DFT results

HgIn2S4 in I-4
functional: HSE06@PBE
calculated E_g: 2.00 eV
expt.: HgIn2S4 (Fd-3m): band gap = 1.64 eV (300 K, optical transmission)